Computed values

Within PET-OMat-S (machine-learned potential), Ti5Mo4Cu in P4/mmm is found to have a lowest optical phonon at the zone centre (negative if imaginary) of 10.87 cm⁻¹.
MnTiVO4 in Cm (+1.6% equibiaxial strain in (010)) was studied in hybrid DFT (HSE06), where its largest spin moment on one atom equals 4.482 μB.
Within DFT (r2SCAN), Hf2ReRh in P4/mmm is found to have an elastic constant C33 of 365.4 GPa, an elastic constant C44 of 77.21 GPa, a Poisson's ratio (Hill average) of 0.306, a longitudinal speed of sound in a polycrystal of 4.609 km/s, a transverse speed of sound in a polycrystal of 2.435 km/s and an elastic Debye temperature of 314.1 K.
VSn2 in Fddd was studied in DFT (LDA) (remark: doubtful: it includes the strain energy of another functional's geometry), where its formation energy equals -0.09 eV/atom.
Nb3W6Mo2 in C2/m (at the lattice parameters of V3W6Mo2) was studied in DFT (PBEsol), where its density of states within about 0.4 eV of the Fermi level equals 0.432 states/eV per atom.
C32H26P2O4 in P-1 was studied in DSH, where its calculated smallest direct gap equals 2.419 eV.
Within DFT (r2SCAN), TaNbRu4Co2 in Pmm2 is found to have a lattice constant a of 3.791 Å, a lattice constant b of 3.826 Å, a lattice constant c of 7.538 Å, a density of 12.09 g/cm³ and a mean distance to the nearest neighbour of 2.638 Å.
Within TPSS, hexagonal HfB2 (uniaxial strain ε = +3% along [0001]) is found to have a volume of 10.0 Å³/atom. In experiments on unstrained HfB2 (P6/mmm), the volume is 9.90 Å³/atom (diffraction).
ordered CdTe0.75S0.25 in Pm-3m was studied in PET-OMat-S (machine-learned potential) (remark: without LO-TO splitting), where its highest zone-center phonon frequency equals 129 cm-1.
ZrSnPtS6 in P3m1 (+1% equibiaxial strain in (0001)) was studied in HSE06+D3, where its mean electron effective mass equals 0.62 m_e.
NbPt6Sn in P4/mmm was studied in hybrid DFT (HSE06), where its lowest optical phonon at the zone centre (negative if imaginary) equals 63.49 cm⁻¹.
D0a NbPt3 (-0.5% equibiaxial strain in (001)) was studied in PET-OMAD-S (machine-learned potential), where its energy relative to the unstrained cell equals 1.090 meV/atom and its mean in-plane stress, positive in tension equals -2.319 GPa.